compound; symmetry; case; functional; remark; highest Γ-point phonon frequency [cm-1]; experimental value
monoclinic O2Te; C2; -; PBEsol; "doubtful: it relaxed to a cell whose proportions differ from the given one's by over 8%; without LO-TO splitting"; 716; O2Te (P43212): highest zone-centre phonon 786 cm⁻¹ (single crystal, 85 K, Raman scattering)
Cu2CdPbS2Se2; Fmm2; -; PBEsol; without LO-TO splitting; 286; -
orthorhombic CrHf5; Cmmm; -; r2SCAN; without LO-TO splitting; 234; -
In5Al3As4Sb4; R3m; -; PET-OMat-S (machine-learned potential); without LO-TO splitting; 346; -
InTaO4; Cmmm; +1.5% shear strain between [010] and [100]; r2SCAN+D3(BJ)-ATM; without LO-TO splitting; 816; unstrained InTaO4 (P2/c): highest zone-centre phonon 829 cm⁻¹ (powder, Raman scattering)
cubic ordered GaSb0.75P0.25; P-43m; [111] axis strained by -4.5%, remaining dimensions unchanged; CHGNet 0.3.0 (machine-learned potential); without LO-TO splitting; 280; -
tetragonal LaNbO4; P4/nbm; -; r2SCAN; without LO-TO splitting; 787; LaNbO4 (C2/c): highest zone-centre phonon 803 cm⁻¹ (at room temperature, by Raman spectroscopy, on a polycrystal)
rhombohedral Al3GaP2Sb2; R3m; shear strain of +1.2% between the [11-20] and [1-100] directions; PET-MAD-S 1.6 (machine-learned potential); without LO-TO splitting; 433; -
orthorhombic GaPd; Pnma; at the lattice parameters of PdSn; r2SCAN; without LO-TO splitting; 135; -
InP; -; shear strain of +5.4% between the [001] and [110] directions; GFN1-xTB (tight binding); without LO-TO splitting; 338; unstrained InP (zinc blende, F-43m): highest zone-centre phonon 305 cm⁻¹ (single crystal, 300 K, Raman scattering)
ZrNbAs; P4/nmm; -; PBEsol; without LO-TO splitting; 281; -
trigonal C2Hf3S2Sc; P3m1; -; PBEsol; without LO-TO splitting; 600; -
tetragonal CaEuMg2Sr2; I4/mmm; -; MACE-MPA-0 (machine-learned potential); "not the ground state; without LO-TO splitting"; 158; -
Hg5S2Te3; I-4m2; -; PBEsol; without LO-TO splitting; 235; -
rhombohedral Te2TlY; R3m; -; PBEsol; without LO-TO splitting; 175; -
Hf3ZrTi2Au3Cu3; Cmm2; +2.4% uniaxial strain along [001], other dimensions held; r2SCAN; without LO-TO splitting; 242; -